First-principles data

Calculations on TiReTc (space group Cmcm) with DFT (PBEsol) yield a volume of 14.5 Å³ per atom. Calculations on Ba3Ga2O5Cl2 (space group I2_13) with DFT (r2SCAN) yield an energy of formation of -2.69 eV per atom. With DFT (r2SCAN), we obtain for FePdBe2 (space group I4/mmm) a largest atomic moment of 2.54 μB, a magnetisation of 0.68 T, a size of the spin polarisation at Fermi level of 7 % and a lead of parallel spins over the best other order of 5 meV per magnetic atom. Experimentally, La4O4Se3 (Amm2) has a band gap of 1.89 eV (diffuse reflectance). With hybrid DFT (HSE06), we obtain for La4O4Se3 (space group Amm2) a calculated band gap of 2.24 eV. With hybrid DFT (HSE06), we obtain for KAlH4 (space group I41/a) a calculated band gap of 5.82 eV. With r²SCAN+rVV10, we obtain for Ca2GaAlSi2 (space group P3m1) a density of 2.98 g/cm³, an energy above competing phases of 17 meV/atom, a cohesive energy of 3.97 eV/atom and a states at Fermi level of 0.30 per eV per atom. With DFT (r2SCAN), we obtain for Mg2PdCd (space group Fm-3m) a density of 6.23 g/cm³, an energy above competing phases of 35 meV/atom, a cohesive energy of 2.55 eV/atom and a states at Fermi level of 0.29 per eV per atom. When ZnS (phase not stated) is measured, the hole mass is 0.59 m_e. With a calculation of effective masses (r²SCAN on HSE06's structure, without spin-orbit coupling), we obtain for ZnS (space group P42/mnm) a hole mass in the lightest direction of 1.30 mₑ, a hole mass in the heaviest direction of 1.37 mₑ and a holes' distance to the next band at their edge of 0.00 eV.